DFT results

compound & space group & case & functional & V/N [Å^3/atom] & lab value \\
\hline
Ag3PS4 & I-42m, tetragonal & biaxially strained by -2% in the (001) plane & SCAN+rVV10 & 20.9 & unstrained Ag3PS4 (Pmn21): volume 21.32 Å³/atom (diffraction) \\
SbGaO2Se & P4mm, tetragonal & biaxially strained by -0.75% in the (001) plane & r2SCAN meta-GGA & 16.4 & - \\
Mn2Au4Ag3 intermetallic & C2/m, monoclinic & - & DFT (PBEsol) & 16.2 & - \\
H3Se2 & P1, triclinic & external pressure of 2 GPa & r2SCAN+D3(BJ) & 14.6 & - \\